At the HSEsol level, a (001)-oriented β-SnF$_{2}$ surface (space group P2$_{1}$2$_{1}$2$_{1}$) (12.3 Å film) shows a calculated minimum direct energy gap of 5.068 eV.

At the DFT (PBE) level, the (11-20) surface of NaLuS2 (space group R-3m) (5.8 Å film) shows a calculated minimum direct energy gap of 1.721 eV.

At the DFT (PBE) level, anatase-type ZrO$_{2}$ shows a calculated minimum direct energy gap of 4.128 eV. In the lab, ZrO2 (monoclinic, P21/c) shows a smallest direct gap of 5.3 eV (electron energy loss spectroscopy).

At the HSE06@PBE level, the (0001) surface of hexagonal La2O3 (space group P-3m1) (18.1 Å film) shows a calculated minimum direct energy gap of 5.887 eV. Experimentally, La2O3 (C-form, Ia-3) has an optical gap of 5.6 eV (film, onset of strong absorption, UV absorption edge).

According to HSE06@PBE, ordered W$_{0.5}$Mo$_{0.5}$Se$_{2}$ (space group Pm) has a calculated minimum direct energy gap of 1.717 eV. Experiment gives W0.5Mo0.5Se2 (alloy, P63/mmc) a smallest direct gap of 1.56 eV (optical absorption at room temperature).

According to HSE06@PBE, zabuyelite (Li$_{2}$CO$_{3}$) (space group C2/c) has a calculated minimum direct energy gap of 7.385 eV. In experiments on Li2CO3 (C2/c), the optical gap is 7.5 eV (roughly, between 7.1 and 7.6 eV by the onset's assumed shape, at 295 K, by reflection electron energy loss spectroscopy).

According to r2SCAN meta-GGA, an isolated sheet of SnZrS$_{4}$ (space group P2/m) (4 layers) has a calculated minimum direct energy gap of 1.147 eV.

At the HSE06@PBE level, a (100)-oriented GeSi$_{2}$ surface (space group C2/m) (11.8 Å film, hydrogen-capped) shows a calculated minimum direct energy gap of 1.592 eV.

According to HSE06@PBE, a (001)-oriented MgCaH$_{4}$ surface (space group P2$_{1}$/m) (12.0 Å film) has a calculated minimum direct energy gap of 4.540 eV.

According to DFT (PBE), theta-Al$_{2}$O$_{3}$ has a calculated minimum direct energy gap of 4.732 eV. As measured, Al2O3 (α, R-3c) has a band gap of 8.8 eV (300 K).

According to HSE06@PBE, a (10$\bar{1}$0)-oriented wurtzite ZnS surface (space group P6$_{3}$mc) (6.6 Å film) has a calculated minimum direct energy gap of 3.585 eV. Experiment gives bulk ZnS (2H, P63mc) a band gap of 3.91 eV (2 K, gap at Gamma).

At the HSE06@PBE level, a (001)-oriented α-cristobalite GeO$_{2}$ surface (7.2 Å film) shows a calculated minimum direct energy gap of 4.155 eV. Measurements on bulk GeO2 (rutile, P42/mnm) find an optical gap of 5.35 eV (direct-allowed transition).

At the HSEsol level, an isolated sheet of WSeTe (space group P6$_{3}$mc) (2 layers) shows a calculated minimum direct energy gap of 1.439 eV.

According to PBE+D3(BJ), BiSbTe$_{3}$ (space group C2/m) (remark: doubtful: the gap is so narrow that the bands may be crossed or inverted) has a calculated minimum direct energy gap of 0.082 eV.

According to HSE06@PBE, a slab model of the (001) surface of Ta$_{3}$N$_{5}$ (about 10 Å thick, with Sb for the outermost Ta) has a calculated minimum direct energy gap of 1.476 eV.

According to DFT (PBE), ordered Cd$_{0.5}$Zn$_{0.5}$Se (space group R3m) has a calculated minimum direct energy gap of 0.622 eV. As measured, Cd0.5Zn0.5Se (alloy, F-43m) has a band gap of 2.1 eV (experimental value quoted from Adachi's 2009 compilation).